Calculated properties

Crystal & Symmetry & System & Functional & Calculated Eg [eV] & experiment \\
\hline
VNbO4 & Cmmm, #65 & AFM, alternating (010) planes & PBE+U & 0.0 & - \\
MgZn2O3 & Cmc2_1, #36 & uniaxially strained by +1.6% along [010], zero transverse strain & PBE & 1.3 & MgZn2O3 (alloy, P63mc): band gap 3.99 eV (film, optical transmission) \\
β-Si3N4 & - & (11-20) in-plane biaxial strain of +2% & GFN1-xTB (tight binding) & 4.9 & unstrained Si3N4 (amorphous): band gap 5.0 eV (298 K) \\
Si4Ge3C & P-43m, #215 & uniaxially strained by +3% along [111], zero transverse strain & PBE & 0.0 & - \\
tetragonal AgInS2 & - & - & optB86b-vdW & 0.4 & band gap 1.87 eV (tetragonal chalcopyrite) \\
Cu3Te2 & P4mm, #99 & (001) in-plane biaxial strain of +1.5% & PBE & 0.0 & - \\
ordered Ge0.5Si0.5O2 & I-4m2, #119 & constrained to the SnSiO4 lattice & PBEsol & 1.8 & - \\
SrNbO2Se & P4/mmm & - & r²SCAN & 0.0 & - \\
InSe & - & sheet, biaxial in-plane strain ε = +0.75% & HSE06@PBE & 1.9 & - \\
Sn2Si4C5Ge & Pm, #6 & uniaxially strained by +2.4% along [100], zero transverse strain & LDA & 0.0 & - \\
TiRuIrAl & P4mm, #99 & at 9 GPa & HSE06 & 0.0 & - \\
alpha-Ga4GeO8 & - & (010) in-plane biaxial strain of +2% & PBE0@PBE & 4.6 & - \\
ordered Mg0.5Cd0.5S & P3m1, #156 & uniaxially strained by +1% along [1-100], zero transverse strain & HSE06@PBE & 2.8 & - \\
Cs2BaPbI6 & P4/mmm, #123 & - & PBE+D3 & 1.7 & - \\
FeNi & P4/mmm & on the lattice of FePd & PBE & 0.0 & - \\
Ca5As3H & P6_3/mcm, #193 & (0001) in-plane biaxial strain of -2% & B3LYP & 1.6 & - \\
InTe & I4/mcm, #140 & - & revPBE & 0.0 & band gap 0.4 eV (tetragonal TlSe-type, 77 K, scanning tunnelling spectroscopy) \\
Pd & Fm-3m, #225 & at 6 GPa & r²SCAN+SOC & 0.0 & Pd (Fm-3m) at ambient pressure: band gap 0 eV (a metal, no gap) \\
NiZnTi2O6 & R3 & -3% uniaxial strain along [1-100], other dimensions held & PBEsol & 1.0 & - \\
CrBr3 & - & sheet, biaxial in-plane strain ε = +0.5% & HSE06 & 2.9 & - \\
SnO2 & P3_121, #152 & - & LDA & 1.2 & SnO2 (phase not stated): band gap 3.5 eV (before swift heavy ion irradiation) \\
Zn3Ga2O6 & R3m & +1% biaxial strain in the (0001) plane & PBE & 0.9 & - \\
BiVO4 & P4/nbm, #125 & under uniaxial strain of +0.8% in the [100] direction & B3LYP & 2.6 & - \\
Be2C & Fm-3m & +3% uniaxial strain along [110], other dimensions held & HSE06@PBE & 1.6 & - \\